First-principles data

cubic Mg3NiO4 (Pm-3m)
functional: DFT (r2SCAN)
theoretical direct gap E_g^dir: 2.85 eV

orthorhombic CuLi5S3 (Imm2)
functional: hybrid DFT (HSE06)
theoretical direct gap E_g^dir: 3.52 eV

HgZn2F6 (Pnnm)
functional: hybrid DFT (HSE06)
theoretical direct gap E_g^dir: 3.88 eV

Pd2Se3Cl (P-1)
functional: hybrid DFT (HSE06)
theoretical direct gap E_g^dir: 1.38 eV

LaYS3 (Pnma)
functional: r2SCANh
theoretical direct gap E_g^dir: 1.72 eV
density ρ: 4.59 g/cm³
decomposition energy (negative if stable): 9 meV/atom
expt.: LaYS3 (P21/m): band gap = 2.0 eV (at an unstated temperature)

NaCl-type barium sulfide
functional: hybrid DFT (HSE06)
theoretical direct gap E_g^dir: 3.25 eV
expt.: smallest direct gap = 3.94 eV (NaCl structure, 2 K, at X)

orthorhombic AsCuNa2 (Cmcm)
functional: DFT-PBE
theoretical direct gap E_g^dir: 0.70 eV

orthorhombic NaRb5Se3 (Imm2)
functional: hybrid DFT (HSE06)
theoretical direct gap E_g^dir: 2.79 eV

trigonal GeI2Sb (P-3m1)
functional: hybrid DFT (HSE06)
theoretical direct gap E_g^dir: 0.40 eV

orthorhombic AsLi3Se4 (Pmn21)
functional: DFT (r2SCAN)
theoretical direct gap E_g^dir: 1.79 eV

orthorhombic Cs2LiNbS4 (Fddd)
functional: hybrid DFT (HSE06)
theoretical direct gap E_g^dir: 3.31 eV

tetragonal Rb2CrCl4 (rubidium tetrachlorochromate(II)) (I4/mmm)
functional: hybrid DFT (HSE06)
theoretical direct gap E_g^dir: 1.95 eV

tetragonal AuI2Tl (I4/mcm)
functional: hybrid DFT (HSE06)
theoretical direct gap E_g^dir: 2.45 eV
density ρ: 6.74 g/cm³
decomposition energy (negative if stable): 11 meV/atom

monoclinic K3O10Sc3Zr2 (Cm)
functional: r2SCAN+rVV10
theoretical direct gap E_g^dir: 4.86 eV

orthorhombic BaF5Ti (Imma)
functional: r2SCAN+U
theoretical direct gap E_g^dir: 1.96 eV

orthorhombic AlLiO4Si (I212121)
functional: hybrid DFT (HSE06)
theoretical direct gap E_g^dir: 6.87 eV

orthorhombic AlCsHg2S4 (C2221)
functional: hybrid DFT (HSE06)
theoretical direct gap E_g^dir: 2.28 eV

monoclinic Cs2KO4Rb (C2)
functional: hybrid DFT (HSE06)
theoretical direct gap E_g^dir: 3.51 eV

hexagonal BiBO3 (bismuth orthoborate) (P6322)
functional: hybrid DFT (HSE06)
theoretical direct gap E_g^dir: 4.29 eV

TcAsP3 (P-1)
functional: hybrid DFT (HSE06)
theoretical direct gap E_g^dir: 1.09 eV

double perovskite Ba2MgWO6 (Fm-3m)
functional: DFT (r2SCAN)
theoretical direct gap E_g^dir: 3.37 eV

monoclinic Li3MgNbO5 (C2/c)
functional: r2SCAN+U
theoretical direct gap E_g^dir: 3.44 eV

SrZnSi2N4 (P21)
functional: hybrid DFT (HSE06)
theoretical direct gap E_g^dir: 3.48 eV

rhombohedral NaSnCl3 (sodium tin trichloride) (R3m)
functional: hybrid DFT (HSE06)
theoretical direct gap E_g^dir: 5.09 eV

orthorhombic MgP2Sn (Cmmm)
functional: r2SCANh
theoretical direct gap E_g^dir: 1.43 eV
density ρ: 3.25 g/cm³
decomposition energy (negative if stable): 67 meV/atom

Na3ScO2(N3)2 (C2/m)
functional: hybrid DFT (HSE06)
theoretical direct gap E_g^dir: 5.18 eV

orthorhombic AlAs2K2Na (Ibam)
functional: HSEsol
theoretical direct gap E_g^dir: 2.09 eV
density ρ: 2.90 g/cm³
decomposition energy (negative if stable): -59 meV/atom
expt.: density = 2.85 g/cm³ (orthorhombic, X-ray density)

monoclinic Li4NaO5Ta (C2/m)
functional: hybrid DFT (HSE06)
theoretical direct gap E_g^dir: 5.45 eV

Li2CuAsO4 (Pmn21)
functional: DFT (r2SCAN)
theoretical direct gap E_g^dir: 1.29 eV

monoclinic B2O3 (boron oxide) (Cc)
functional: hybrid DFT (HSE06)
theoretical direct gap E_g^dir: 7.97 eV
density ρ: 1.89 g/cm³
expt.: B2O3 (amorphous): density = 1.8 g/cm³ (ambient conditions)

rhombohedral AgCo3CrS5 (R3m)
functional: DFT (r2SCAN)
theoretical direct gap E_g^dir: 0.47 eV

hexagonal Al3C3Sc (P63/mmc)
functional: hybrid DFT (HSE06)
theoretical direct gap E_g^dir: 2.30 eV